DFT results

* spinel CoFe2O4, double counting: following, kelvin: 600: PBEsol+DMFT at 600 K share of the density of states projected onto magnetic ions at the poorer edge of that gap 29 %
* SmAg5Sb2 [No. 129]: GGA-PBEsol Eg (PBEsol, f bands excluded, Hubbard-I valence) 0.0 eV
* BaSrCaP2 [No. 156]: r2SCANh mean atomic volume 32.7 Å³ per atom
* spinel Mg2GeO4: HSE computed minimum direct energy gap 5.28 eV [observed: Mg2GeO4 (spinel, Fd-3m): optical gap 5.1 eV (film, spectroscopic ellipsometry)]
* Na6MgSeS3 [Pmn21]: r²SCAN computed electronic band gap 2.98 eV
* KRhHg3 [No. 221]: r²SCAN mean atomic volume 28.9 Å³ per atom
* Tl2TiBr6 [No. 128]: HSE computed minimum direct energy gap 2.48 eV
* Cs2Cu2TiSe4 [No. 132]: GGA-PBE mean atomic volume 28.4 Å³ per atom [observed: volume 27.08 Å³/atom (153 K, diffraction)]
* Cs2MnBr2Cl4 [No. 139]: r2SCAN+U net magnetic moment μ 0.00 Bohr magnetons per atom
* YAlB4 [Pbam]: r²SCAN density 4.32 g cm⁻³, energy above the lowest-energy combination of other phases 13 meV atom⁻¹, crystal binding energy relative to isolated atoms 5.95 eV/atom, DOS at the Fermi level 0.12 per eV per atom
* CaCO3 [No. 2]: r²SCAN density 2.77 g cm⁻³, energy above the lowest-energy combination of other phases 7 meV atom⁻¹, crystal binding energy relative to isolated atoms 6.07 eV/atom [observed: CaCO3 (R-3c): cohesive energy 2849.3 kJ/mol (298.15 K, enthalpy of atomisation at 298 K); CaCO3 (vaterite): density 2.645 g/cm³ (298 K)]
* NiPt3 [C2/m]: GGA-PBEsol highest magnetic moment on any atom 0.61 μ_B, magnetization 0.26 T, absolute spin polarisation at the Fermi level 23 %, energy gain of the FM state over the most stable alternative spin configuration 14 meV per magnetic atom
* MgHgSiTe4 [I-4]: r²SCAN E_form -0.39 eV/atom
* alpha-LiZr2(PO4)3: r²SCAN density 3.18 g cm⁻³, energy above the lowest-energy combination of other phases 18 meV atom⁻¹, crystal binding energy relative to isolated atoms 6.11 eV/atom [observed: LiZr2(PO4)3 (phase not stated): density 3.14 g/cm³ (single crystal, directly measured density)]
* TlCuSe [No. 129]: r²SCAN Debye velocity vD 0.64 km s⁻¹, maximum sound velocity over all directions 2.52 km s⁻¹, lowest elastic wave velocity along any direction 0.30 km s⁻¹, polycrystalline specific acoustic impedance ρv_L 16.2 MRayl, Cahill's glass limit of the phonon thermal conductivity at 300 K 0.23 W/(m·K)
* TlBiGe3Te5 [R3m]: r2SCAN+rVV10 density 7.09 g cm⁻³, energy above the lowest-energy combination of other phases 39 meV atom⁻¹, crystal binding energy relative to isolated atoms 3.10 eV/atom
* NbV4O5 [No. 12]: r2SCAN+U mean atomic volume 10.4 Å³ per atom
* EuRhGeH [No. 129]: r²SCAN net magnetic moment μ 1.70 Bohr magnetons per atom
* MgBeSe2 [No. 122]: r²SCAN mean atomic volume 21.3 Å³ per atom
* Zr3Co4NiB2 [No. 127]: r²SCAN E_form -0.43 eV/atom
* AgPbUCl6 [No. 147]: r2SCAN+rVV10 mean atomic volume 23.8 Å³ per atom
* BiZnO2Cl [No. 99]: a learned potential, on a structure that the potential relaxed and DFT didn't volume of the MLFF-optimized structure without DFT optimization 17.55 Å³ per atom, MLIP formation energy (MLIP-relaxed structure, no DFT relaxation) -1.475 eV/atom, ΔE_MLIP vs. competing phases (MLIP-relaxed, not DFT-relaxed) 26 meV atom⁻¹
* NiRhAs [No. 129]: r2SCAN+rVV10 E_form -0.44 eV/atom
* ThGeI6 [No. 163]: r2SCAN+rVV10 E_form -0.93 eV/atom
* Na2MgGeS4 [I-4]: r²SCAN density 2.37 g cm⁻³, crystal binding energy relative to isolated atoms 3.60 eV/atom
* Ba2InO3Cl [P4/nmm]: r²SCAN density 5.80 g cm⁻³, crystal binding energy relative to isolated atoms 4.91 eV/atom
* KAg2PSe4 [No. 121]: r2SCAN+rVV10 E_form -0.46 eV/atom
* KGa(SO4)2 [No. 147]: HSE computed electronic band gap 7.07 eV
* Na2PbCl4 [No. 139]: r²SCAN mean atomic volume 27.1 Å³ per atom
* Ag3SbO4 [No. 13]: HSE E_form -0.64 eV/atom
* K2AuOI [Pmma]: r²SCAN E_form -1.21 eV/atom
* NaMoO2 [No. 2]: r2SCAN+U density 5.93 g cm⁻³